Q: What does PET-OMAD-S (machine-learned potential) give for rocksalt SrTe?
A: The mean atomic volume is 36.1 Å³/atom.

Task: estimate the revTPSS result for antifluorite Rb2Se (Fm-3m) ((001) biaxial strain, ε = -1.5%).
Answer: mean atomic volume 43.4 Å³/atom
In the lab, unstrained Rb2Se (Fm-3m) shows a volume of 42.97 Å³/atom (diffraction).